crystal & space group & system & functional & result & measured \\
\hline
GdSi2 & I41/amd & - & r2SCAN & incompressibility 89 GPa & - \\
Rb2NiPdF6 & P4/mmm & double counting: following, kelvin: 600 & PBEsol+DMFT at 600 K, paramagnetic & paramagnetic DMFT band gap 4.0 eV; largest persistent on-site moment along one axis in the paramagnetic DMFT solution 1.9 μB; maximum instantaneous local moment along a single axis (DMFT) 1.95 μB & - \\
BrCl & P1 & - & r2SCAN+rVV10 & ρ 3.14 g cm⁻³; decomposition energy (negative if stable) 77 meV per atom; energy of cohesion 1.45 eV atom⁻¹ & - \\
Sr₂GeTcO₆ & Fm-3m & - & r2SCAN & formation energy from the elements -2.41 eV atom⁻¹ & - \\
MnGeO₄ & I4₁md & - & PBEsol & largest local moment 2.27 μB; μ_0M_s 0.00 T; energy by which FM order is favored over the best competing order -59 meV per magnetic atom & - \\
Rb2ScF5 & P4/mmm & - & r2SCAN & formation energy from the elements -3.65 eV atom⁻¹ & - \\
double perovskite Sr₂YNbO₆ & - & - & HSE06 & calculated E_gap 4.89 eV & band gap 3.9 eV (powder, diffuse reflectance) \\
RuMoCl₆ & C2 & - & r2SCAN+U+rVV10 & ρ 3.63 g cm⁻³; decomposition energy (negative if stable) 17 meV per atom & - \\